First-principles data

A15 Nb3Sn (Pm-3n) was studied in r2SCAN+SOC, where its density of states within about 0.2 eV of the Fermi energy equals 1.385 states/eV per atom. Within LDA, TaWSi4 (P4/mmm, no. 123) is found to have a density of states within about 0.2 eV of the Fermi energy of 0.212 states/eV per atom. Ti2ScN (P6_3/mmc, no. 194) was studied in r²SCAN, where its density of states within about 0.2 eV of the Fermi energy equals 0.974 states/eV per atom. TiNbAlC (P-6m2, no. 187) was studied in LDA, where its density of states within about 0.2 eV of the Fermi energy equals 0.337 states/eV per atom. Within PBEsol, ZrVN (P4/nmm, no. 129) is found to have a density of states within about 0.2 eV of the Fermi energy of 0.435 states/eV per atom, a G_VRH of 140.4 GPa, a Young's modulus E in the Hill approximation of 350.9 GPa, a C11 of 398.3 GPa, a C12 of 180.3 GPa and a C13 of 124.7 GPa. TiO (P63/mmc) was studied in GFN1-xTB (tight binding), where its density of states within about 0.2 eV of the Fermi energy equals 1.654 states/eV per atom and its mean Fermi velocity ⟨vF⟩ equals 1.071 10⁵ m/s. Within LDA, ScPt2In (Fm-3m, no. 225) is found to have a density of states within about 0.2 eV of the Fermi energy of 0.460 states/eV per atom and a mean Fermi velocity ⟨vF⟩ of 7.388 10⁵ m/s. hcp Ti (under 3 GPa pressure) was studied in RPBE, where its density of states within about 0.2 eV of the Fermi energy equals 1.083 states/eV per atom, its direction-averaged Drude plasma frequency equals 3.801 eV, its ab-plane unscreened plasma frequency equals 3.758 eV, its c-axis Drude plasma frequency equals 3.885 eV, its orientation-averaged ρλ product equals 11.81 10⁻¹⁶ Ω m² and its ab-plane ρ × λ equals 12.81 10⁻¹⁶ Ω m². In experiments on Ti (P63/mmc) at ambient pressure, the plasma energy is 2.52 eV (Drude fit by eye to infrared optical constants). Within r²SCAN, PtRh (I4_1/amd, no. 141) is found to have a density of states within about 0.2 eV of the Fermi energy of 1.633 states/eV per atom, a mean Fermi velocity ⟨vF⟩ of 3.851 10⁵ m/s, a direction-averaged Drude plasma frequency of 8.010 eV, an ab-plane unscreened plasma frequency of 8.425 eV, a c-axis Drude plasma frequency of 7.110 eV and an orientation-averaged ρλ product of 4.006 10⁻¹⁶ Ω m². Within r²SCAN, rock-salt ScP (Fm-3m) is found to have a density of states within about 0.2 eV of the Fermi energy of 0.104 states/eV per atom, a direction-averaged Drude plasma frequency of 2.680 eV and an orientation-averaged ρλ product of 49.82 10⁻¹⁶ Ω m². Within PBE, W7Ti (P-4m2, no. 115) is found to have a density of states within about 0.2 eV of the Fermi energy of 0.680 states/eV per atom. Within PBEsol+SOC, face-centered cubic Pd is found to have a density of states within about 0.2 eV of the Fermi energy of 2.057 states/eV per atom and a mean Fermi velocity ⟨vF⟩ of 2.923 10⁵ m/s. Within PBEsol, AlB2-type ScB2 (+4.5% [11-20]/[0001] shear strain) is found to have a density of states within about 0.2 eV of the Fermi energy of 0.308 states/eV per atom, a mean Fermi velocity ⟨vF⟩ of 6.046 10⁵ m/s, a direction-averaged Drude plasma frequency of 5.659 eV, an orientation-averaged ρλ product of 9.681 10⁻¹⁶ Ω m², an energy relative to the unstrained structure of 12.05 meV/atom and a shearing stress of 8.796 GPa. Heusler LiPd2Ge (under uniaxial strain of -2% in the [001] direction) was studied in LDA, where its density of states within about 0.2 eV of the Fermi energy equals 0.460 states/eV per atom and its mean Fermi velocity ⟨vF⟩ equals 6.840 10⁵ m/s. Li2PdSb (F-43m, no. 216) (in the unit cell of Li2PdAl) was studied in PBEsol, where its density of states within about 0.2 eV of the Fermi energy equals 0.268 states/eV per atom and its mean Fermi velocity ⟨vF⟩ equals 8.872 10⁵ m/s. LiMgRhSn (F-43m, no. 216) was studied in PBEsol, where its density of states within about 0.2 eV of the Fermi energy equals 0.411 states/eV per atom, its mean Fermi velocity ⟨vF⟩ equals 7.781 10⁵ m/s, its G_VRH equals 47.64 GPa, its Young's modulus E in the Hill approximation equals 123.0 GPa, its C11 equals 129.8 GPa and its C12 equals 82.08 GPa. hexagonal ReB2 (P6_3/mmc, no. 194) (under 4 GPa pressure) was studied in PBE, where its density of states within about 0.2 eV of the Fermi energy equals 0.213 states/eV per atom. LiZnSb (P4/nmm, no. 129) was studied in PBEsol, where its density of states within about 0.2 eV of the Fermi energy equals 0.075 states/eV per atom, its direction-averaged Drude plasma frequency equals 1.607 eV, its ab-plane unscreened plasma frequency equals 1.885 eV, its c-axis Drude plasma frequency equals 0.800 eV, its orientation-averaged ρλ product equals 101.1 10⁻¹⁶ Ω m² and its ab-plane ρ × λ equals 77.88 10⁻¹⁶ Ω m². NbN (P63mc) was studied in r²SCAN, where its density of states within about 0.2 eV of the Fermi energy equals 0.255 states/eV per atom, its mean Fermi velocity ⟨vF⟩ equals 3.239 10⁵ m/s and its total energy with respect to the P63/mmc structure equals 408.0 meV/atom. D022 NbAl3 was studied in WC, where its density of states within about 0.2 eV of the Fermi energy equals 0.134 states/eV per atom. TiWN2 (P-6m2, no. 187) was studied in WC, where its density of states within about 0.2 eV of the Fermi energy equals 0.228 states/eV per atom and its mean Fermi velocity ⟨vF⟩ equals 2.393 10⁵ m/s. CaGaO (P4/nmm, no. 129) (in the unit cell of CaGaN) was studied in r²SCAN, where its density of states within about 0.2 eV of the Fermi energy equals 0.245 states/eV per atom, its direction-averaged Drude plasma frequency equals 6.809 eV, its ab-plane unscreened plasma frequency equals 8.076 eV, its c-axis Drude plasma frequency equals 2.939 eV, its orientation-averaged ρλ product equals 12.96 10⁻¹⁶ Ω m² and its ab-plane ρ × λ equals 9.846 10⁻¹⁶ Ω m². Within PBEsol, ε-HfH2 is found to have a density of states within about 0.2 eV of the Fermi energy of 0.167 states/eV per atom, a mean Fermi velocity ⟨vF⟩ of 5.184 10⁵ m/s, a G_VRH of 34.81 GPa, a Young's modulus E in the Hill approximation of 97.26 GPa, a C11 of 257.7 GPa and a C12 of 114.4 GPa. Within PBE, rocksalt HfN (Fm-3m, no. 225) is found to have a density of states within about 0.2 eV of the Fermi energy of 0.311 states/eV per atom, a mean Fermi velocity ⟨vF⟩ of 10.71 10⁵ m/s, a direction-averaged Drude plasma frequency of 9.139 eV and an orientation-averaged ρλ product of 6.586 10⁻¹⁶ Ω m². Experimentally, HfN (Fm-3m) has a plasma energy of 8.01 eV (film, 295 K, Drude-Lorentz fit to published optical spectra).